First-principles data

Mg5CdSSe5 (P31m, No. 157) by PBEsol → heat of formation -1.13 eV/atom
Mg8La (I4/mmm, No. 139), (1 1 0) facet, thickness t = 6.8 Å by r²SCAN+SOC → work function Φ 3.44 eV
Mo4C3 (R3m, No. 160) by SevenNet-0 (machine-learned potential) → B0 236 GPa
LaY2In6 (P6/mmm), neutral Y-on-In antisite, 27-atom cell, from the pure elements by PET-OMat-S (machine-learned potential) → formation energy E_f 0.70 eV
RbCrSnSe4 (Pm), neutral Se vacancy (site 1 of 4), 28-atom cell by PBEsol → net spin magnetic moment per cell 10 μ_B, maximum spin magnetic moment on a single atom 2.767 μ_B
Ag3HfF7 (Cm) by HSE06 → B0 42 GPa
Zr4ZnGa (P4/mcc, No. 124), (1 0 1) facet, thickness t = 8.2 Å by MS-PBEl → mean density of states in a window of roughly ±0.2 eV centred on EF 1.155 states/eV per atom
Hf2MoN3 (P-6m2), C substituting for N (site 3 of 3), 1 in 24 by r2SCAN → unit-cell edge length a 3.050 Å, c 16.52 Å, mean distance between the dopant and its 6 nearest neighbours 2.219 Å, lattice volume change on a per-atom basis 0.282 %
Pt8PdAl2 (C2/m, No. 12), (0 0 1) facet, thickness t = 17.8 Å by WC → mean density of states in a window of roughly ±0.2 eV centred on EF 0.812 states/eV per atom
merenskyite (PdTe2), Se_Te center, site fraction 1/36 by vdW-DF3-opt1 (remark: doubtful: it includes the strain energy of another functional's geometry) → ΔE_sub 0.10 eV
Al2SnI2Br4 (P1, No. 1) by rev-vdW-DF2 → mixing enthalpy with respect to R3 Al2SnI6 and R3 Al2SnBr6 1.590 meV per atom
Ti3Pt (Pm-3n), As substituting for Ti, 1 in 24 by PBEsol → mean density of states in a window of roughly ±0.4 eV centred on EF 1.126 states/eV per atom
Zn6S5Se (C222, No. 21), neutral Zn_i center, vs. pure elements, 24 atoms/cell by HSE06 → formation energy E_f 3.62 eV
FePt2 (I4/mmm), (001) surface, 5.7 Å film by LDA+SOC → work function Φ 5.56 eV
Ni2CuAl4 (R3m, No. 160), (11-20) facet, thickness t = 4.1 Å by r²SCAN+rVV10 (remark: doubtful: the k-mesh, or the interpolation on it, may be too coarse) → mean density of states in a window of roughly ±0.2 eV centred on EF 0.574 states/eV per atom
Zr3O (P6_322, No. 182), Zn_Zr center, site fraction 1/18 by LDA (remark: doubtful: it includes the strain energy of another functional's geometry) → ΔE_sub 1.04 eV
CaHf3N4 (P63/mmc), neutral N interstitial, 48-atom cell by PBEsol → mean density of states in a window of roughly ±0.4 eV centred on EF 0.213 states/eV per atom
MgAu3Cu (C2/c, No. 15) by r2SCAN → mean density of states in a window of roughly ±0.4 eV centred on EF 0.281 states/eV per atom
Fe4CoNi3B4 (Amm2, No. 38) by r2SCAN → magnetic moment 0.92 μ_B/atom
In2GaAl3P6 (Pm, No. 6), Si_In center (site 2 of 2), site fraction 1/4 by r²SCAN+D3(BJ) → ΔE_sub 1.27 eV
TiPd3 (I4/mmm, No. 139) by MACE-MPA-0 (machine-learned potential) → heat of formation -0.61 eV/atom; vs measured: TiPd3 (P63/mmc): formation enthalpy -260 kJ/mol (powder, direct synthesis calorimetry)
NaInGe2O6 (C2/c, No. 15), N_O center (2-fold site), site fraction 1/24 by HSE06 → unit-cell edge length a 10.27 Å, unit-cell edge length b 9.204 Å, c 5.626 Å, mean distance between the dopant and its 2 nearest neighbours 1.850 Å, lattice volume change on a per-atom basis -0.071 %
Ti6Bi2N, film with its surfaces parallel to the (0001) planes, thickness ≈ 14 Å, indices referred to the ordered cell, Sc substituted for the outermost Bi by BEEF-vdW → work function Φ 4.30 eV
Mn6Cu5AuGa6 (P-62m), far pair by LDA → mean density of states in a window of roughly ±0.4 eV centred on EF 0.624 states/eV per atom, near-EF spin polarization -32.20 %, net spin magnetic moment per cell 33.14 μ_B, maximum spin magnetic moment on a single atom 2.707 μ_B